Calculated properties

Sc<sub>2</sub>MoN<sub>2</sub>O<sub>2</sub> (space group P-6m2) (external pressure of 2.5 GPa) was studied in PBE+U, where its N(E) within ~0.2 eV of E<sub>F</sub> equals 0.271 states/eV per atom and its largest local spin magnetic moment μ<sub>spin</sub> equals 0.318 μ_B.
rhombohedral aluminum trifluoride (same cell size and shape as GaF<sub>3</sub>) was studied in r2SCAN (remark: doubtful: two programs disagree under PBEsol), where its harmonic average of the effective mass of holes over crystal directions equals 3.339 m_0.
Measurements on unstrained Cs2AgBiCl6 (Fm-3m) find a volume of 31.43 Å³/atom (293 K, diffraction). caesium silver bismuth chloride double perovskite (-3.6% equibiaxial strain in (111)) was studied in r2SCAN, where its volume per atom equals 31 Å^3/atom.
VAsH (space group P3m1) (same cell size and shape as VAsF) was studied in PBE+D2, where its N(E) within ~0.2 eV of E<sub>F</sub> equals 0.452 states/eV per atom.
Pt<sub>2</sub>ZnAg (space group P4/mmm) (-3% equibiaxial strain in (001)) was studied in PBEsol (remark: doubtful), where its N(E) within ~0.2 eV of E<sub>F</sub> equals 0.544 states/eV per atom, its average electron speed at the Fermi level equals 4.993 10⁵ m/s and its strain energy E<sub>s</sub> equals 18.53 meV per atom.
B<sub>2</sub>S<sub>2</sub>Te (space group I4<sub>1</sub>md) (external pressure of 3 GPa) was studied in PBE, where its relative volume variation equals -4.027 %.
AuPb<sub>2</sub>Sn<sub>2</sub> (space group Ccc2) (+2% equibiaxial strain in (001)) was studied in MACE-MPA-0 (machine-learned potential), where its strain energy E<sub>s</sub> equals 3.376 meV per atom and its mean in-plane stress (negative in compression) equals 0.942 GPa.
Within PBEsol, In<sub>2</sub>CS (space group P3m1) (remark: doubtful) is found to have a Hill shear modulus of 30.71 GPa, a Hill Young's modulus E<sub>H</sub> of 80.83 GPa, an elastic stiffness coefficient c<sub>11</sub> of 134.0 GPa, an elastic stiffness coefficient c<sub>12</sub> of 62.64 GPa, an elastic stiffness coefficient c<sub>13</sub> of 32.85 GPa and an elastic stiffness coefficient c<sub>33</sub> of 136.6 GPa.
dreyerite (bismuth orthovanadate) ([110] axis strained uniaxially by +2.4%) was studied in PBE, where its strain averaged over the two transverse directions equals -1.014 %.
Within mBJ, YAl3O6 (space group R3) (remark: doubtful) is found to have a harmonic average of the effective mass of holes over crystal directions of 1.317 m_0.
InGa<sub>3</sub>Al<sub>2</sub>P<sub>6</sub> (space group Pm) was studied in GFN1-xTB (tight binding), where its bulk modulus B<sub>0</sub> equals 71 GPa.
BaSrHfTiO<sub>6</sub> (space group P4/nmm) was studied in SevenNet-0 (machine-learned potential), where its Hill shear modulus equals 98.22 GPa, its Hill Young's modulus E<sub>H</sub> equals 245.2 GPa, its elastic stiffness coefficient c<sub>11</sub> equals 292.5 GPa, its elastic stiffness coefficient c<sub>12</sub> equals 104.7 GPa, its elastic stiffness coefficient c<sub>13</sub> equals 91.48 GPa and its elastic stiffness coefficient c<sub>33</sub> equals 302.2 GPa.